* C17H15NO4 in P1: r2SCAN+D3(BJ) computed energy band gap 2.6 eV
* oxygen difluoride in Pnma, at a pressure of 8 GPa: HSEsol computed energy band gap 4.7 eV
* PbO in P63mc: GLLB-SC computed energy band gap 3.2 eV [lab value: PbO (tetragonal alpha-PbO, P4/nmm): band gap 1.9 eV (optical measurement)]
* Sn4GeSi3 in P3m1, at a pressure of 1 GPa: HSE06 hybrid DFT computed energy band gap 0.0 eV